DFT results

- CuLiO2 (C2/m), at a pressure of 10 GPa: GGA-PBEsol unit-cell parameter a 5.412 angstrom, unit-cell parameter b 2.680 angstrom, lattice parameter c 5.399 angstrom, density ρ 5.075 g/cm3, average nearest-neighbor distance 1.869 angstrom, min. Li–1NN distance 2.008 angstrom
- CGe2Si2Sn (Cm), (001) biaxial strain, ε = -1.2%: r²SCAN unit-cell parameter a 12.40 angstrom, unit-cell parameter b 3.638 angstrom, lattice parameter c 5.416 angstrom, density ρ 4.952 g/cm3, average nearest-neighbor distance 2.128 angstrom, min. Si–1NN distance 1.884 angstrom
- Co4N (Pm-3m), spin polarization neglected: GGA-PBEsol unit-cell parameter a 3.628 angstrom, density ρ 8.682 g/cm3, average nearest-neighbor distance 1.964 angstrom [measured: Co4N (Pm-3m): a = 3.738 Å]
- ordered LiTa0.5Nb0.5O3 (R3), (0001) biaxial strain, ε = +1.5%: GGA-PBE unit-cell parameter a 5.266 angstrom, lattice parameter c 13.85 angstrom, density ρ 5.747 g/cm3, average nearest-neighbor distance 1.953 angstrom, min. O–1NN distance 1.904 angstrom, longest O–X distance (X = first-shell neighbor) 2.322 angstrom